SevenNet-l3i5 (machine-learned potential) predicts that ordered ZnSn0.5Ge0.5Sb2 (#82) has a second-order elastic constant C44 of 13.61 GPa, a Voigt-Reuss-Hill Poisson ratio ν_VRH of 0.362, a speed of sound (longitudinal, polycrystalline) of 3.123 km/s, an isotropic aggregate V_S of 1.452 km/s and a Debye temperature from elastic wave velocities of 154.6 K.

DFT-PBEsol gives Mg6ZrSn (#38) a ΔE_f of -0.06 eV per atom.

DFT-HSE06 gives RbAcS2 (#194) a ΔE_f of -2.07 eV per atom.

DFT-r2SCAN gives MgPt5 (#65) a volume of 15.2 A^3/atom.

DFT-HSE06 gives MgAu3 (I4/mmm) a volume of 17.4 A^3/atom. As measured, MgAu3 (Cmcm) has a volume of 16.92 Å³/atom (diffraction).

DFT-PBEsol predicts that Y2HfN (#71) (remark: without LO-TO splitting) has a maximum zone-center phonon frequency (no LO-TO splitting) of 479 cm⁻¹.

DFT-r2SCAN gives AgGaAl5 (#123) a ΔE_f of 0.09 eV per atom.

DFT-PBEsol gives TaPt6Sn (#123) a K_0 of 246 GPa.

DFT-HSE06 gives CoTe5 (#10) (remark: doubtful: it relaxed to a cell whose proportions differ from the given one's by over 8%) a mean density of states in a window of roughly ±0.4 eV centred on E_F of 0.326 states/eV per atom.

DFT-HSE06 gives ordered LaSn0.25Ge0.75 (#8) (biaxially strained by -3% in the (010) plane, cell otherwise fixed) a mean density of states in a window of roughly ±0.2 eV centred on E_F of 0.645 states/eV per atom, a strain energy per atom of 28.89 meV atom⁻¹ and an average of the two in-plane principal stresses (tension taken as positive) of -5.808 GPa.

BLYP+D3(BJ) predicts that ordered SrCaSi0.5Ge0.5O4 (#5) has a ΔE_f of -3.12 eV per atom.

r²SCAN-L gives Ga5Sb3N6As2 (#156) (lattice parameters set to Ga5Al3N6As2 values) a calculated bandgap of 0.00 eV.

DFT-r2SCAN gives Mg4AgCu (#97) a ρ_calc of 3.887 g cm⁻³, a mean nearest-neighbour distance of 2.753 Å, a unit-cell parameter a of 6.509 Å, a c-axis length of 5.417 Å and a mean bond length between the Ag site and its 10 nearest neighbours of 2.762 Å.

DFT-PBEsol predicts that Rb3CdH5 (#140) has a K_0 of 15 GPa.

DFT-r2SCAN gives ordered TaMo0.5W0.5C (#156) an ab-plane electron-phonon resistivity at 300 K of 17.67 μΩ·cm, a 300 K lattice-scattering resistivity along c of 15.79 μΩ·cm, an electron-phonon coupling constant λ of 0.450 and a mean free path of electrons at 300 K of 7.011 nm.

DFT-r2SCAN gives YScRhNi (F-43m) a ΔE_f of -0.65 eV per atom.

DFT-PBEsol gives WRh2Cu (I4/mmm) a K_0 of 287 GPa.

WC predicts that SrCd2O3 (#164) has a ΔE_f of -1.63 eV per atom.

DFT-r2SCAN gives Mg4RhCu (#97) (strained +4.5% in shear between [110] and [001]) a mean nearest-neighbour distance of 2.657 Å, a shortest bond length from Mg to its first coordination sphere of 2.643 Å and a maximum distance from Mg to its first-shell neighbors of 3.571 Å.

r²SCAN+rVV10 gives ordered Cs0.5Rb1.5NiO2 (#38) a largest local magnetic moment (spin contribution) of 1.317 Bohr magnetons.

WC gives ordered LiBeP0.5As0.5 (#99) a volume of 13.7 A^3/atom.

DFT-HSE06 predicts that Ag2TlPO4 (#121) (lattice parameters set to Na2TlPO4 values) (remark: without LO-TO splitting) has a maximum zone-center phonon frequency (no LO-TO splitting) of 996 cm⁻¹.

DFT-PBEsol gives ordered Mg0.75Hg0.25S (#215) (remark: without LO-TO splitting) a maximum zone-center phonon frequency (no LO-TO splitting) of 345 cm⁻¹.

DFT-HSE06 predicts that TiRuCoGa (F-43m) (at 8 GPa) has a lowest q = 0 optical phonon frequency ν_opt (minus sign if imaginary) of 246.7 cm⁻¹.